Computed values

At the PET-MAD-S 1.6 (machine-learned potential) level, Mg3BeS2Se2 [R3m] (remark: without LO-TO splitting) shows a top zone-centre optical mode of 614 1/cm. According to PET-OMat-S (machine-learned potential), WC [P21/m] has an average volume per atom of 12 Å³/atom. In experiments on WC (P-6m2), the volume is 10.38 Å³/atom (diffraction). According to MACE-MPA-0 (machine-learned potential), Ti2V2CN [Imm2] has a bulk modulus of 196 GPa. According to DFT-LDA, baddeleyite-type HfO2 (-2.4% uniaxial strain along [100]) has a calculated direct gap E_g,dir of 4.031 eV. When unstrained HfO2 (monoclinic, P21/c) is measured, the smallest direct gap is 5.61 eV (powder, 300 K, diffuse reflectance).